According to r2SCAN meta-GGA, Nb₃SbO₈F₄ [Pmm2] has a formation energy of -2.79 eV per atom.
According to PET-OMat-S (machine-learned potential), V₇Ge [Pm-3] has a formation energy of -0.17 eV per atom.
At the r2SCAN meta-GGA level, Fe₄Ag₃Pt₂ [Imm2] shows a formation energy of 0.07 eV per atom.
At the PET-OMAD-S (machine-learned potential) level, Ti₅Ta [P-62m] shows a formation energy of 0.03 eV per atom.
According to PET-OMat-S (machine-learned potential), ZrNb₃Os [R3m] has a formation energy of -0.16 eV per atom.
At the SevenNet-l3i5 (machine-learned potential) level, CoPtAl₂ [R3] shows a formation energy of -0.79 eV per atom.
At the r2SCAN+rVV10 level, Ta2Sn3S6Se4 [P3m1] shows a formation energy of -0.70 eV per atom.
At the r2SCAN meta-GGA level, V₇AlN₂ [Fm-3m] shows a formation energy of -0.62 eV per atom.
According to r2SCAN meta-GGA, Pt₂AuAl [P4/mmm] has a formation energy of -0.67 eV per atom.
According to HSE06 hybrid DFT, Ca3ScAu4 [P4/mmm] (remark: doubtful: it includes the strain energy of another functional's geometry) has a formation energy of -0.75 eV per atom.
At the DFT (PBEsol) level, KRhS2 [R3m] shows a formation energy of -0.84 eV per atom.
According to LAK, CrAg₅ [C2/m] (remark: doubtful: it includes the strain energy of another functional's geometry) has a formation energy of 0.20 eV per atom.
According to DFT-LDA, SnPbSi6C4Ge4 [Amm2] (remark: doubtful: it includes the strain energy of another functional's geometry) has a formation energy of 0.36 eV per atom.
At the DFT (PBEsol) level, TiPtIn [P6₃/mmc] shows a formation energy of -0.59 eV per atom.
At the SOGGA level, Ti₂V₂SSe₇ [P3m1] (remark: doubtful: it includes the strain energy of another functional's geometry) shows a formation energy of -0.86 eV per atom.
According to HSE06 hybrid DFT, Be₃HgS₄ [P-43m] has a formation energy of -0.82 eV per atom.
According to MS2, Li₇Ni₂ [P-31m] (remark: doubtful: it includes the strain energy of another functional's geometry) has a formation energy of 0.15 eV per atom.
At the r2SCAN meta-GGA level, AlAg3 [Pm-3m] shows a formation energy of -0.03 eV per atom.
At the r2SCAN meta-GGA level, BiTe (bismuth monotelluride) [F-43m] shows a formation energy of 0.24 eV per atom. As measured, BiTe (P-3m1) has a formation enthalpy of -34 kJ/mol (298 K, EMF of concentration cells).
According to DFT (PBEsol), MgCdSe₂ [R-3m] has a formation energy of -0.85 eV per atom.
According to RPA@r2SCAN, Ta₃TiC₂Ge₂ [P3m1] has a formation energy of -0.64 eV per atom.
At the WC level, MgGa₂ [I4/mmm] shows a formation energy of -0.09 eV per atom. In experiments on MgGa2 (phase not stated), the formation enthalpy is -34.2 kJ/mol, or -0.11815 eV/atom (referred to solid Mg and solid Ga).
According to DFT (PBEsol), Ca₂Pd₂Al [Fdd2] has a formation energy of -0.73 eV per atom.
At the TM level, Ca₂Ir₄ZnGe₃ [P-4m2] shows a formation energy of -0.56 eV per atom.